compound	space group	system	method	remark	result	observed
cubic KAs2	Fd-3m	-	optB88-vdW	doubtful	density of states within about 0.2 eV of the Fermi energy 0.738 states/eV per atom	-
delta-WN	P-6m2	+1.2% uniaxial strain along [1-100]	PBEsol	-	density of states within about 0.2 eV of the Fermi energy 0.502 states/eV per atom; average vF 7.187 10⁵ m/s; strain energy 2.483 meV atom⁻¹; uniaxial stress σ (positive in tension) 6.312 GPa	-
EuIn2Al2	Imm2	-	PBEsol	doubtful	density of states within about 0.2 eV of the Fermi energy 0.393 states/eV per atom; degree of spin polarisation around EF 29.15 %	-
orthorhombic barium monogermanide	Cmcm	-	PBEsol	-	density of states within about 0.2 eV of the Fermi energy 0.340 states/eV per atom; average vF 3.342 10⁵ m/s	-
rock-salt indium monoarsenide	Fm-3m	-	PBE+D3(BJ)	-	K0 70 GPa	bulk modulus 40.6 GPa (6-coordinate, high-pressure phase)
rhombohedral LiHNb2O6	R3	-	PBE	-	volume 10 Å^3/atom	-
monoclinic Sn4S5Se3	Cm	-1.5% biaxial strain in (001), no Poisson relaxation	PBE	-	calculated Eg (direct) 0.535 eV	unstrained SnS1.25Se0.75 (alloy, P-3m1): optical gap 1.71 eV (300 K, piezoreflectance)
tetragonal BaSrNb2O6	P4/mmm	-	SevenNet-0 (machine-learned potential)	-	polycrystalline shear modulus in the Voigt-Reuss-Hill approximation 69.53 GPa; VRH-averaged elastic modulus E 183.4 GPa; elastic tensor component C11 302.8 GPa; elastic tensor component C12 102.9 GPa; elastic tensor component C13 101.6 GPa; elastic tensor component C33 301.4 GPa	-